Simulation summary

PtNi2Si4 (R-3m) (at 9 GPa) was studied in MACE-MPA-0 (machine-learned potential), where its average volume per atom equals 13.3 Å³ per atom.

Within PET-OMAD-S+D3(BJ) (machine-learned potential), ordered Cd₀.₂₅Hg₀.₂₅Zn₀.₅S (P3m1) is found to have an average volume per atom of 21.4 Å³ per atom.

Within r2SCAN, RhCuTe4 (P2/m) (+0.8% uniaxial strain along [100]) is found to have an average volume per atom of 26.0 Å³ per atom.

ordered GaP₀.₂₅As₀.₅Sb₀.₂₅ (P4̄2m) was studied in GFN1-xTB (tight binding), where its average volume per atom equals 24.8 Å³ per atom.

Within MACE-MPA-0+D3(BJ) (machine-learned potential), AsBrS (P2₁/m) is found to have an average volume per atom of 26.1 Å³ per atom.

Experiment gives Ba2NH (R-3m) a volume of 23.97 Å³/atom (293 K, diffraction). Within HSE06, Ba2NH (P-3m1) is found to have an average volume per atom of 23.1 Å³ per atom.

Within r2SCAN, MgSc2Pd3 (P4/mmm) is found to have an average volume per atom of 17.2 Å³ per atom.

RbSrSbCl6 (P312) was studied in r²SCAN+rVV10, where its average volume per atom equals 34.0 Å³ per atom.

Within r²SCAN+rVV10, Cd₂InNaSSe₃ (Cm) is found to have an average volume per atom of 28.2 Å³ per atom.

F₈SrY₂ (C2/m) was studied in PET-MAD-S 1.6+D3(BJ) (machine-learned potential), where its average volume per atom equals 13.1 Å³ per atom.

CuGaHg₂STe₃ (P1) was studied in PET-OMat-S (machine-learned potential), where its average volume per atom equals 29.6 Å³ per atom.

Experimentally, unstrained CaAg2 (Imma) has a volume of 23.05 Å³/atom (diffraction). Within r2SCAN, CaAg2 (Imma) (+1.5% biaxial strain in the (010) plane) is found to have an average volume per atom of 23.4 Å³ per atom.